Computed values

AlAsO4 (I-4, No. 82), under biaxial strain of +1% in the (001) plane / HSE06 / atomic volume 17 A^3/atom; vs measured: unstrained AlAsO4 (P3121): volume = 13.68 Å³/atom (diffraction)
ordered GaP0.5As0.25Sb0.25 (P-4m2, No. 115) / GFN1-xTB (tight binding) (remark: without LO-TO splitting) / highest optical phonon frequency at Γ 320 cm⁻¹
AgTlGeF6 (P312, No. 149), under biaxial strain of -1.5% in the (0001) plane / LDA / calculated electronic band gap 2.8 eV
TiP-type MoC, in the unit cell of MoN / HISS / density of states within about 0.2 eV of the Fermi energy 0.239 states/eV per atom
Ti3MoIr2 (Cmmm, No. 65), under biaxial strain of -1% in the (001) plane / r2SCAN / longest Ti bond length in the first coordination shell 2.698 Å / strain perpendicular to the (001) plane 1.133 %
Y3Co2Ga (P4/mmm, No. 123) / r2SCAN / θD^el 332.9 K
Cu7Sn (Fm-3m, No. 225) / GFN1-xTB (tight binding) / isotropic aggregate VP 4.141 km/s / transverse sound velocity vt of the polycrystalline aggregate 1.973 km/s / θD^el 274.1 K
SrB2PtO6 (R-3, No. 148), external pressure of 4 GPa / r2SCAN / lowest q = 0 optical phonon frequency ν_opt (minus sign if imaginary) 126.0 cm⁻¹ / average high-frequency dielectric constant 4.096 / orientationally averaged refractive index in the long-wavelength limit 2.024 / signed birefringence (nε − nω) -0.346
ordered ZnGa0.5Al0.5 (C2/m, No. 12) / PBEsol / density of states within about 0.2 eV of the Fermi energy 0.312 states/eV per atom / mean magnitude of the group velocity on the Fermi surface 13.31 10⁵ m/s
NbV2Au3 (P4/mmm), on the lattice of NbV2Rh3 / HSE06 / calculated electronic band gap 0.0 eV
L12-ordered AuNi3, in the unit cell of AuCu3 / r2SCAN (remark: without LO-TO splitting) / highest optical phonon frequency at Γ 205 cm⁻¹
Rb4ZnSb2 (R-3m, No. 166) / PBEsol (remark: without LO-TO splitting) / highest optical phonon frequency at Γ 279 cm⁻¹